Simulation summary

crystal	symmetry	case	theory	remark	result	observed
C14H4Br6N4	P-1, no. 2	-	PBEsol+D3	-	formation energy from the elements 0.05 eV atom⁻¹	-
Fe6InGaB	P-6	spins ferromagnetic	AM05	-	calculated band gap Eg 0.00 eV	-
1T-HfSe2	P-3m1	+2.25% shear strain between [11-20] and [1-100]	ωB97X	-	calculated minimum direct band gap 6.352 eV	unstrained HfSe2 (1T, P-3m1): smallest direct gap = 2.02 eV (reflectivity)
SbN2F5	Immm, no. 71	-	LDA	doubtful	reciprocal of the direction-averaged inverse hole effective mass 6.371 m_0	-
orthorhombic AgCNS	-	-2% uniaxial strain parallel to [001]	PBEsol	-	reciprocal of the direction-averaged inverse hole effective mass 0.801 m_0; elastic strain energy 0.447 meV atom⁻¹; applied uniaxial stress (σ > 0 for tension) -0.289 GPa	-
YTiZr6Cu4	I4mm	-	r²SCAN-L	-	near-Fermi-level density of states (DOS, window half-width ≈ 0.4 eV) 0.769 states/eV per atom	-
V2ZrCo3	P4/mmm, no. 123	-	MACE-MPA-0 (machine-learned potential)	-	G_Hill 29.76 GPa; VRH Young's modulus 83.68 GPa; c11 160.5 GPa; c12 147.9 GPa; c13 126.9 GPa; c33 216.3 GPa	-
6R-TaSe2	R3m, no. 160	3 GPa	rVV10	-	near-Fermi-level density of states (DOS, window half-width ≈ 0.2 eV) 0.627 states/eV per atom	-
Ba3Ni2O5	Cmmm	-	PET-OMat-S (machine-learned potential)	-	volume 17.0 A^3/atom	-
V5Ni	P6_3/mmc, no. 194	-	MACE-MPA-0 (machine-learned potential)	-	bulk modulus B0 134 GPa	-
Mo2V2STe7	P3m1, no. 156	-	r²SCAN+D3(BJ)	-	volume 24.5 A^3/atom	-
TeSe2	Pa-3, no. 205	-	PBEsol+D3+SOC	-	near-Fermi-level density of states (DOS, window half-width ≈ 0.4 eV) 0.411 states/eV per atom	-
VMn2Al5	I4/mmm, no. 139	-	SevenNet-l3i5 (machine-learned potential)	without LO-TO splitting	top zone-centre optical mode 344 cm-1	-
C12H10Cl2ZnN2O4	P-1	-3% uniaxial strain along [100]	r²SCAN+D3(BJ)	doubtful: the cell isn't fully relaxed	effective mass of electrons 2.25 m_0	-
Zr2CoRuSi2	C2/m, no. 12	-	HISS	-	volume 15.1 A^3/atom	-
Hg2BeSTe2	I-4m2, no. 119	-	PBEsol	-	lowest zone-center optical phonon frequency (negative if imaginary) 27.09 cm-1	-
Cr3Ge	Fm-3m, no. 225	+1% biaxial (111) strain at constant perpendicular cell length	TASK	-	near-Fermi-level density of states (DOS, window half-width ≈ 0.2 eV) 0.714 states/eV per atom; average Fermi velocity 3.073 10⁵ m/s; spin polarisation in the vicinity of the Fermi level 29.66 %; largest local magnetic moment (spin contribution) 3.307 μB	-
Ti3NbNi2	P4/mmm, no. 123	-	PBEsol	-	near-Fermi-level density of states (DOS, window half-width ≈ 0.2 eV) 1.294 states/eV per atom; c11 178.4 GPa; c12 186.1 GPa; c13 129.2 GPa; c33 185.1 GPa; c44 51.83 GPa	-
Ta2Mn4GeSi	P4/mmm, no. 123	-	HSE06	doubtful: it relaxed to a cell whose proportions differ from the given one's by over 8%	c13 66.85 GPa; c33 241.9 GPa; c44 68.16 GPa; largest local magnetic moment (spin contribution) 3.818 μB; Poisson's ratio νH in the Hill approximation 0.276; polycrystalline P-wave velocity 4.574 km s⁻¹	-
Lu2CN2O2	P-3m1	-	r2SCAN	-	effective mass of electrons 0.62 m_0	-
IrSbSe	P2_1/c, no. 14	-	PET-MAD-S 1.6 (machine-learned potential)	-	G_Hill 73.99 GPa; VRH Young's modulus 185.9 GPa; Poisson's ratio νH in the Hill approximation 0.257; polycrystalline P-wave velocity 4.669 km s⁻¹; polycrystalline shear wave velocity 2.672 km s⁻¹; Debye temperature from elastic constants 320.4 K	-
CsRbCu2F6	I422, no. 97	-	rVV10	-	calculated band gap Eg 0.00 eV	-
PtAgCuAl	Pmmm, no. 47	-	PBEsol	-	formation energy from the elements -0.37 eV atom⁻¹	-
MnTaSe3	P2_1/m, no. 11	4 GPa	r²SCAN+rVV10	doubtful: this method may have relaxed the cell to another structure than the given one	near-Fermi-level density of states (DOS, window half-width ≈ 0.2 eV) 0.491 states/eV per atom; largest local magnetic moment (spin contribution) 4.055 μB	-